Compound & Symmetry & System & measured & Functional & Remark & Result \\
\hline
VPd2NiGe2 & P-4m2 & - & - & r²SCAN & - & magnetic moment 0.5 μB per atom \\
Sc4BiAs2 & P21/m & neutral Sc vacancy (3-fold site), 28-atom cell & - & r²SCAN & - & average nearest-neighbor outward relaxation at the defect site -0.038 Å; largest displacement of a host atom 0.271 Å \\
tetragonal beryllium cadmium selenide (BeCdSe$_{2}$) & No. 122 & (110)-oriented surface, slab thickness = 6.0 Å & - & HSE06 & - & CBM depth below vacuum 3.4 eV \\
trigonal ZrHf$_{2}$C$_{2}$N & No. 164 & - & - & r²SCAN+SOC & doubtful: it includes the strain energy of another functional's geometry & heat of formation -1.4 eV per atom \\
AgCuAl & P21/m & (100) surface, 8.2 Å film & - & PBEsol & - & theoretical band-gap energy 0.0 eV \\
Ge2SnF8 & - & sheet & - & r²SCAN & - & VBM depth below vacuum 7.4 eV \\
tetragonal Th$_{2}$NSbO & No. 119 & - & - & PBEsol & - & elastic Debye temperature θ$_{D}$ 270.3 K \\
triclinic titanium aluminum vanadium carbide (TiAlV$_{2}$C$_{4}$) & No. 2 & neutral vanadium vacancy, 32-atom supercell, referenced to the pure elements & - & LDA & doubtful: it includes the strain energy of another functional's geometry & ΔE$_{f}$ 7.4 eV \\
monoclinic cobalt nickel oxide (Co$_{3}$Ni$_{2}$O$_{8}$) & No. 12 & neutral Ni vacancy, 26-atom supercell, referenced to the pure elements & - & PBEsol & doubtful & ΔE$_{f}$ 2.5 eV \\
tetragonal intermetallic Y$_{2}$Pt$_{2}$In & No. 127 & (100)-oriented surface, slab thickness = 7.7 Å & - & SCAN+rVV10 & doubtful: it includes the strain energy of another functional's geometry & specific surface energy 1.7 J m-2 \\
delafossite AgInO2 & R-3m & Hf substituting for In, 1 in 7 & - & HSE06 & doubtful: it includes the strain energy of another functional's geometry & substitution energy -4.6 eV \\
monoclinic ZnCdGeO$_{4}$ & No. 8 & neutral Ge vacancy (6-fold site), 28-atom supercell, referenced to the pure elements & - & GAM & doubtful: it includes the strain energy of another functional's geometry & ΔE$_{f}$ 9.6 eV \\
Co7NiCu4 & P3m1 & - & - & PBEsol+DMFT & - & largest screened d-shell local moment in the paramagnetic phase 0.809 μ_B; instantaneous d-shell moment (maximum over sites) 1.620 μ_B \\
tetragonal AlGaRh$_{2}$Mn$_{2}$Ti$_{2}$ & No. 115 & neutral Ga vacancy, supercell of 32 atoms & - & PBEsol & doubtful: the average over energy may be far from the value at the Fermi level itself, and can even change the other way & DOS within ~0.4 eV of E$_{F}$ 0.829 states/eV per atom; spin polarization near the Fermi level -34.95 % \\
Cu3Au-type Pd$_{3}$Mn & - & (111)-oriented surface, slab thickness = 11.1 Å & - & r²SCAN & - & work function Φ 4.7 eV \\
tetragonal intermetallic YSc$_{2}$Pd$_{3}$ & No. 123 & (110)-oriented surface, slab thickness = 9.4 Å & - & r²SCAN & - & mean distance to the closest neighbouring atom 2.749 Å; film thickness (nucleus to nucleus) 7.489 Å; minimum nearest-neighbour distance 2.679 Å \\
Pt7SnSb2 & I4/mmm & - & - & r²SCAN & - & DOS within ~0.2 eV of E$_{F}$ 0.228 states/eV per atom \\
K2TaSnO6 & Fm-3m & In substituting for Sn, 1 in 4 & - & r²SCAN & - & substitution energy 2.5 eV \\
Ba3As2S8 & P-3m1 & - & - & PBEsol+D3(BJ) & doubtful & hole effective mass (harmonic mean over directions) 0.579 m₀ \\
RhPdZnAl & P4mm & - & - & r²SCAN & - & theoretical band-gap energy 0.0 eV \\
monoclinic lanthanum(III) tungstate & No. 15 & - & - & LAK & - & median optical excitation energy 8.661 eV \\
orthorhombic magnesium chromium iron boride (MgCrFe$_{2}$B$_{4}$) & No. 47 & - & - & LDA & - & DOS within ~0.4 eV of E$_{F}$ 0.570 states/eV per atom; spin polarization near the Fermi level -2.85 %; largest single-site spin moment (m$_{max}$) 1.006 μ_B \\
trigonal palladium silicide & No. 157 & Au at the Pd position (4-fold site), substitution level 1/18 & - & r²SCAN & - & DOS within ~0.4 eV of E$_{F}$ 0.173 states/eV per atom \\
Ag4Cu & I4/mmm & neutral Ag vacancy (next to 8 Ag and 4 Cu), 25-atom cell, Cu-rich & - & r²SCAN+SOC & - & ΔE$_{f}$ 1.1 eV \\
tetragonal intermetallic Au$_{5}$CuBi$_{4}$ & No. 79 & (110)-oriented surface, slab thickness = 6.1 Å & - & PBEsol & doubtful & work function Φ 4.1 eV \\
orthorhombic Rh$_{3}$RuOs$_{2}$Ba$_{3}$P$_{6}$ & No. 22 & - & - & r²SCAN & - & heat of formation -1.1 eV per atom \\
orthorhombic GaInNAs & No. 25 & neutral N vacancy, 32-atom supercell, referenced to the pure elements & - & r²SCAN & - & ΔE$_{f}$ 0.6 eV \\
rhombohedral Al$_{5}$P$_{3}$AsSb & No. 160 & (11-20)-oriented surface, slab thickness = 4.0 Å & - & r²SCAN+rVV10 & - & VBM depth below vacuum 5.9 eV \\
tetragonal intermetallic Ni$_{5}$Zn$_{4}$In & No. 123 & neutral Ni vacancy (site 3 of 3), supercell of 40 atoms & - & r²SCAN & - & average nearest-neighbor outward relaxation at the defect site -0.035 Å; largest displacement of a host atom 0.093 Å \\
rhombohedral titanium gallium nitride (Ti$_{3}$GaN) & No. 166 & - & - & TASK & - & theoretical band-gap energy 0.0 eV \\
cubic manganese carbide (Mn$_{4}$C) & No. 221 & P at the C position, substitution level 1/7 & - & r²SCAN & - & DOS within ~0.4 eV of E$_{F}$ 0.762 states/eV per atom; spin polarization near the Fermi level -37.55 %; net spin magnetic moment per cell 98.26 μ_B; largest single-site spin moment (m$_{max}$) 4.167 μ_B \\
skippenite (Bi$_{2}$Se$_{2}$Te) & No. 166 & Ru at the Bi position, substitution level 1/14 & undoped Bi2Se2Te (alloy, R-3m): band gap 0.25 eV (ARPES at 10-80 K) & DD-RSH-CAM & doubtful & theoretical widest DOS gap near the Fermi level E$_{F}$ 0.785 eV; theoretical ε(lowest unoccupied) − ε(highest occupied) 0.785 eV; largest single-site spin moment (m$_{max}$) 0.704 μ_B \\